DFT results

Calculations on Sc2SnSiO7 (Cm) with rigid-ion Morse (force field) (remark: doubtful: it relaxed to a cell whose proportions differ from the given one's by over 8%) yield a wavenumber of the lowest-lying optical phonon at the Brillouin zone centre (negative if imaginary) of -56.62 cm^-1.

Calculations on a 2D sheet of ordered AlSe0.5S0.5 with PET-OMat-S+D3(BJ) (machine-learned potential) yield a formation enthalpy of -0.72 eV per atom.

With r²SCAN, we obtain for Nb4CN3 (P3m1) (P3m1-type order, 12% pairs of dissimilar atoms) an average volume per atom of 11.1 Å³ per atom.

With Stillinger-Weber (force field), we obtain for zinc-blende mercury(II) selenide (F-43m) (under biaxial strain of +2.4% in the (001) plane) (remark: without LO-TO splitting) a highest Γ-point phonon frequency of 213 cm^-1. When unstrained HgSe (F-43m) is measured, the highest zone-centre phonon is 133 cm⁻¹ (90 K, Raman scattering).

Calculations on VW2NbS8 (Pmm2) with PBE yield an electronic density of states near the Fermi level (within about 0.4 eV) of 0.295 states/eV per atom and a spin polarisation near the Fermi level of -15.24 %.

With MACE-MPA-0 (machine-learned potential), we obtain for ordered Hf0.5Zr0.5Sn0.5Si0.5Se4 (Pmmm) a wavenumber of the lowest-lying optical phonon at the Brillouin zone centre (negative if imaginary) of -124.4 cm^-1.

Calculations on a sheet of GeSe2 (+3.2% biaxial strain in its plane) with PBE+D3(BJ) yield a wavenumber of the lowest-lying optical phonon at the Brillouin zone centre (negative if imaginary) of 89.96 cm^-1.

Calculations on Ru2CoNiSi8 (P2/m) (at 6 GPa) with r²SCAN+rVV10 yield an electronic density of states near the Fermi level (within about 0.4 eV) of 0.347 states/eV per atom.